pilsenite (Bi4Te3) (space group R-3m)
functional: r2SCAN+D4
volume: 35.0 Å³/atom
measured: volume 34.22 Å³/atom (diffraction)

(110) Y₂Au₆In surface (space group I4/mmm)
functional: DFT (r2SCAN)
surface energy: 0.76 J/m2

Y₂AuH₄ (space group I4/mmm)
functional: DFT (r2SCAN)
energy of formation: -0.61 eV/atom

Pr₄Cu₄O₁₁ (space group P2/m)
functional: r2SCAN+U
volume: 11.9 Å³/atom

CaCdS₂ (space group R3̄m)
functional: r2SCAN+rVV10
energy of formation: -1.60 eV/atom

TiNi₁₁Be₈ (space group P4/mmm)
functional: DFT (r2SCAN)
bulk modulus: 202 GPa

(100) ordered GaSb₀.₇₅As₀.₂₅ surface (space group P4̄3m)
functional: r2SCAN+rVV10
surface energy: 0.86 J/m2

BeGeN2 (space group I-42d), temperature: 300, bands: hse06, carriers: holes, doping: 19
functional: strained cells' stresses (r2SCAN)
longitudinal modulus, as AMSET was given it: 416 GPa